First-principles data

| compound | space group | measured | functional | result |
|---|---|---|---|---|
| rubidium magnesium antimonide (RbMgSb) | P4/nmm, tetragonal | - | PBEsol+D3(BJ) | elastic Debye temperature 189.1 K |
| YCo2B2 | Fddd | YCo2B2 (I4/mmm): volume 11.84 Å³/atom (diffraction) | PBEsol | volume 11.7 Å³/atom |